DFT results

With DFT-PBE, we obtain for a neutral O self-interstitial in rhombohedral In2CO [R3m] (28-atom simulation cell) a DOS near E_F (about ±0.4 eV) of 0.186 states/eV per atom.
With DFT (LDA), we obtain for the (100) surface of WMoSi4 [Cmmm] (11.2 Å film) a specific surface energy of 2.6 J/m^2.
With PET-OMAD-S+D3(BJ) (machine-learned potential), we obtain for monoclinic hafnium tetrabromide [P2/c] a formation energy from the elements of -1.7 eV per atom. Measurements on HfBr4 (Pa-3) find a formation enthalpy of -767.3 kJ/mol, or -1.591 eV/atom (298.15 K).
With r2SCAN+D3(BJ), we obtain for a Bi-on-Te substitution (site 3 of 8) in monoclinic TiMo3Te8 [Pm] (12.5% Bi doping) an a-axis length of 6.424 Å, a b-axis length of 3.472 Å, a unit-cell parameter c of 13.72 Å, an average of the 3 shortest interatomic distances from the doping site of 2.913 Å and a change in average atomic volume of 0.789 %.
With DFT-PBEsol, we obtain for a sheet of HfSSe a conduction band minimum below the vacuum level of 5.1 eV.
With MACE-MPA-0 (machine-learned potential), we obtain for CdHgTe2 [P-4m2] a formation energy referenced to the F-43m phases of CdTe and HgTe of 1.622 meV per atom.
With DFT-PBEsol, we obtain for M′-neodymium tantalate a volume of 13 Å3/atom. Measurements on NdTaO4 (C2/c) find a volume of 13.12 Å³/atom (diffraction).
Calculations on chalcopyrite magnesium germanium phosphide with DFT-PBEsol yield a CBM effective mass of 0.35 m0.
Calculations on the (110) surface of PtPdSi [F-43m] (10.1 Å film) with DFT-PBEsol (remark: doubtful: it includes the strain energy of another functional's geometry) yield a specific surface energy of 1.5 J/m^2.
Calculations on a hexagonal CuBi(10-10) slab [P6_3/mmc] (3.8-Å-thick slab) with DFT-PBEsol yield a specific surface energy of 0.4 J/m^2.
Calculations on a neutral N vacancy (next to 1 Ge and 2 Si) in rhombohedral ordered Ge1.5Si1.5N4 [R3] (28-atom simulation cell) with DFT (LDA) yield a calculated maximum gap around the Fermi energy of 1.134 eV and a calculated gap between the highest occupied and lowest unoccupied levels of 0.000 eV.
Calculations on monoclinic In4GaBP3As3 [Cm] with PET-MAD-S 1.6 (machine-learned potential) yield a K_0 of 69 GPa.
Calculations on a wurtzite indium nitride(11-20) slab [P6_3mc] (10.6-Å-thick slab) with DFT-PBE yield an E_vac − E_VBM of 5.3 eV.
Calculations on Heusler VMn2Al with DFT (LDA) (remark: doubtful) yield a net spin moment of 0.5 Bohr magnetons per atom. Experiment gives VMn2Al (Fm-3m) a saturation moment per atom of 0.455 μB (L2_1).
With DFT (LDA), we obtain for a rhombohedral ordered Sn0.25Si0.25Ge0.5(11-20) slab [R3m] (slab thickness 6.2 Å, H-passivated) (remark: doubtful: it includes the strain energy of another functional's geometry) an excess energy per unit surface area vs. the bulk and free H2 molecules of 0.216 J/m^2.
Calculations on a two-dimensional crystal of rhombohedral GeSb2SeTe3 [R3m] (1-layer-thick film) with r2SCAN+SOC (remark: doubtful: it includes the strain energy of another functional's geometry) yield a formation energy from the elements of -0.1 eV per atom.
Calculations on a baddeleyite-type NbNO(001) slab (7.6-Å-thick slab) with SevenNet-l3i5 (machine-learned potential) yield a specific surface energy of 1.1 J/m^2.
Calculations on a thin film exposing the (111) face of LaIn3 (~8 Å thick, outermost In replaced by Pb) with DFT-PBEsol yield a DOS near E_F (about ±0.2 eV) of 0.498 states/eV per atom.
Calculations on a Ge-on-Sb substitution in hexagonal La5Sb3 [P6_3/mcm] (substituted fraction x = 1/12) with DFT-r2SCAN yield an energy of substitution of 1.1 eV.
Calculations on a cubic copper(110) slab [Fm-3m] (8.8-Å-thick slab) with DFT-PBE yield a WF of 4.3 eV. As measured, it has a work function of 4.48 eV (fcc, single crystal, (110) face, photoemission).
Calculations on hexagonal MgAl3 [P6_3/mmc] with CHGNet 0.3.0 (machine-learned potential) yield a volume of 18 Å3/atom.
Calculations on a Cd-on-Ga substitution (site 2 of 2) in rhombohedral ScGa2AlO6 [R3] (substituted fraction x = 1/8) with DFT-r2SCAN (remark: doubtful) yield a net magnetic moment of the simulation cell (spin only) of 1 μB.
With DFT-PBE, we obtain for a trigonal SrGa2H2(11-20) slab [P-3m1] (6.7-Å-thick slab) a film thickness (nucleus to nucleus) of 4.516 Å and a minimum atomic pair distance r_min of 1.737 Å.
Calculations on a neutral S vacancy (site 2 of 2) in a sheet of Hf3S4Se2 (27-atom simulation cell, with respect to the elemental phases) with DFT-PBEsol (remark: doubtful) yield a formation energy of 3.4 eV.